HfMo2SnS8 (C2/m) was studied in GGA-PBE, where its mean atomic volume equals 21.8 Å³ per atom.
Within PET-OMat-S (machine-learned potential), BaSb2 (P21/m) (-1.5% biaxial strain in the (001) plane) is found to have a mean atomic volume of 36.1 Å³ per atom.
Fe7Pt8Co (Cmmm) was studied in SevenNet-0 (machine-learned potential), where its B0 equals 189 GPa.
Nb2AsP (Imm2, No. 44) (+1.5% [010] uniaxial strain) was studied in GGA-PBEsol, where its DOS near EF (about ±0.2 eV) equals 0.175 states/eV per atom, its strain energy per atom equals 2.268 meV per atom and its applied uniaxial stress (σ > 0 for tension) equals 3.157 GPa.
Zn2SbBr (R3m) (on the lattice of Zn2AsBr) was studied in PBE+D3(BJ), where its average distance from each atom to its closest neighbor equals 2.501 Å and its ⟨dNN⟩ (Sb site, 4-fold coordination) equals 2.457 Å.
Within DFT-LDA, SrZrO3 (P4mm, No. 99) (remark: doubtful: it includes the strain energy of another functional's geometry) is found to have a ΔHf of -3.82 eV atom⁻¹. In experiments on SrZrO3 (orthorhombic perovskite, Pnma), the formation enthalpy is -1768 kJ/mol, or -3.664 eV/atom (powder, 298.15 K, emf third-law analysis combined with binary oxide data).
Sr2SbNbTe6 (P-3m1) was studied in vdW-DF-cx (remark: doubtful: it includes the strain energy of another functional's geometry), where its ΔHf equals -0.59 eV atom⁻¹.
Ti4Si3Ge (P2/m, No. 10) was studied in GGA-PBEsol, where its ΔHf equals -0.60 eV atom⁻¹.
Sc3InAlN5 (R3m) (+1% biaxial strain in the (0001) plane) was studied in GGA-PBEsol, where its mean atomic volume equals 11.1 Å³ per atom.
A 2D slab of WSeTe was studied in GGA-PBE (remark: without LO-TO splitting), where its highest optical phonon frequency at Γ equals 273 1/cm.
Within GGA-PBEsol, a sheet of As2Sb2S3Te2Se is found to have a computed band gap Eg of 0.67 eV.
Within MACE-MPA-0 (machine-learned potential), SiC (P3m1, No. 156) (shear strain of +3.38% between the [0001] and [1-100] directions) is found to have a strain energy per atom of 5.141 meV per atom and a shearing stress of 4.625 GPa.
Within SevenNet-0 (machine-learned potential), NdPd2Si2 (I4/mmm) (+2.4% biaxial strain in the (001) plane) is found to have a mean atomic volume of 18.3 Å³ per atom.
Cd4Zn2SSe5 (P3m1, No. 156) ((0001) plane strained biaxially by -1.5%, remaining dimensions unchanged) was studied in LAK, where its computed lowest direct band-gap energy E_dir equals 1.561 eV.
Within PW91, a 2D slab of HfSnS2Se2 (biaxially strained in plane by -0.8%) is found to have a computed band gap Eg of 0.00 eV.
Within GW (G₀W₀@PBE), Sn3GeS4Se4 (P-3m1) is found to have a computed band gap Eg of 0.90 eV.
Within r²SCAN, CdFe2O4 (I4_1/amd, No. 141) (remark: doubtful) is found to have a computed band gap Eg of 1.01 eV. In experiments on CdFe2O4 (Fd-3m), the band gap is 2.3 eV (n-type electrode).
Within EAM (force field), MgAg6 (I4/mmm, No. 139) (+0.5% [100] uniaxial strain) is found to have a mean atomic volume of 17.8 Å³ per atom.
Within rev-vdW-DF2, As2SiWO8 (Pm) is found to have a length of lattice vector a of 4.874 Å, a b lattice parameter of 6.787 Å, a cell parameter along the c axis of 5.358 Å, a density of 4.592 g/cm3, an average distance from each atom to its closest neighbor of 1.740 Å and a ∠(a, c) of the conventional cell of 92.24 degrees.
Within WC, PtCuSn2 (P-3m1, No. 164) ((0001) plane strained biaxially by -1%) is found to have a DOS near EF (about ±0.2 eV) of 0.352 states/eV per atom, an average band velocity magnitude at EF of 9.710 10⁵ m/s, a strain energy per atom of 1.980 meV per atom and an average in-plane stress (tensile positive) of -1.700 GPa.
zinc-blende SiGe ((001) plane strained biaxially by +0.5%) was studied in MACE-MPA-0 (machine-learned potential), where its mean atomic volume equals 21.8 Å³ per atom.
Within WC, HfV (P-6m2, No. 187) is found to have a magnetization M of 0.61 μB per atom.
Within SevenNet-0 (machine-learned potential), AgCuAl2 (P-6m2) (+2% biaxial strain in the (10-10) plane) is found to have a strain energy per atom of 3.460 meV per atom and an average in-plane stress (tensile positive) of 1.746 GPa.
Within vdW-DF-C09, Ge5SiN8 (Pm, No. 6) is found to have a mean atomic volume of 12.3 Å³ per atom.
Ti4MoC5 (R-3m, No. 166) was studied in LAK, where its DOS near EF (about ±0.2 eV) equals 0.209 states/eV per atom.
HfNbN2 (P-6m2) was studied in PET-OMat-S (machine-learned potential), where its mean atomic volume equals 11.3 Å³ per atom.
CSi7 (Cm, No. 8) was studied in GGA-PBEsol, where its ⟨dNN⟩ (C site, 4-fold coordination) equals 2.005 Å.
Within DFT-LDA, SnSi7 (Pmm2) is found to have a mean atomic volume of 21.0 Å³ per atom.
Within PBE+D3(BJ), Mo3SnS8 (Imm2) is found to have a mean atomic volume of 18.6 Å³ per atom.
MnCoNi2 (Pmmm, No. 47) (+1% [100] uniaxial strain) was studied in GGA-PBEsol, where its computed band gap Eg equals 0.00 eV.
Within GGA-PBE, InGaAsSb (P3m1, No. 156) (fixed InAlAsSb cell) is found to have a B0 of 46 GPa.
Within GGA-PBEsol, rock-salt AgCl ((111) plane strained biaxially by +0.8%) is found to have a mean atomic volume of 20.2 Å³ per atom. In experiments on unstrained AgCl (Fm-3m), the volume is 21.33 Å³/atom (diffraction).